Calculated properties

According to DFT-LDA, trigonal ZrS2 in P-3m1, no. 164 has a hole mass (harmonic mean over directions) of 0.583 m_e.
According to GLLB-SC, orthorhombic ordered Li4Si0.5Ge0.5O4 in Amm2, no. 38 (remark: doubtful) has a hole mass (harmonic mean over directions) of 4.051 m_e.
Measurements on unstrained SiC (phase not stated) find a hole mass of 1 m_e (mean value). At the mBJ level, 33R-SiC (-3% [1-100] uniaxial strain) shows a hole mass (harmonic mean over directions) of 0.646 m_e.
At the r²SCAN+rVV10 level, orthorhombic ZrGeTe4 in Cmc21, no. 36 shows a hole mass (harmonic mean over directions) of 0.385 m_e.
According to DFT-LDA, monoclinic La3YO6 in Cm, no. 8 (remark: doubtful) has a hole mass (harmonic mean over directions) of 2.060 m_e.
At the GGA-PBEsol level, orthorhombic Ti2N2O in Cmc21, no. 36 ((100) biaxial strain, ε_∥ = -3%, ε_⊥ = 0) shows a hole mass (harmonic mean over directions) of 2.360 m_e, an energy relative to the unstrained cell of 13.40 meV/atom and a mean in-plane stress, positive in tension of -3.326 GPa.
At the GGA-PBE level, Sc3InAlN5 in I4mm (+3% biaxial strain in the (110) plane, other dimensions held) shows a hole mass (harmonic mean over directions) of 0.342 m_e.
At the GGA-PBEsol level, tetragonal ZnLa2O4 in I4/mmm, no. 139 (+3.38% [110]/[001] shear strain) (remark: doubtful) shows a hole mass (harmonic mean over directions) of 0.674 m_e.
At the GGA-PBEsol level, rhombohedral YInAlGaO6 in R3, no. 146 shows a hole mass (harmonic mean over directions) of 2.150 m_e.
As measured, MoSe2 (P63/mmc) has a hole mass of 0.6 m_e (monolayer, 80 K, micro-ARPES). At the GFN1-xTB (tight binding) level, 3R-MoSe2 (-0.75% (0001) biaxial strain) (remark: doubtful: it relaxed to a cell whose proportions differ from the given one's by over 8%) shows a hole mass (harmonic mean over directions) of 1.274 m_e, an energy relative to the unstrained cell of 1.090 meV/atom and a mean in-plane stress, positive in tension of -1.187 GPa.
According to PW91, Cs2Sn2Cl3Br3 in P4mm has a hole mass (harmonic mean over directions) of 0.070 m_e.
According to DFT-LDA, Ga3B2N5 in I-4m2 has a hole mass (harmonic mean over directions) of 0.517 m_e.